Benchmark for OsC4O4Cl2 (P42/mnm)

Volume: calculated: r2SCAN+rVV10 17.11 Å³/atom | lab: 17.81 Å³/atom (diffraction)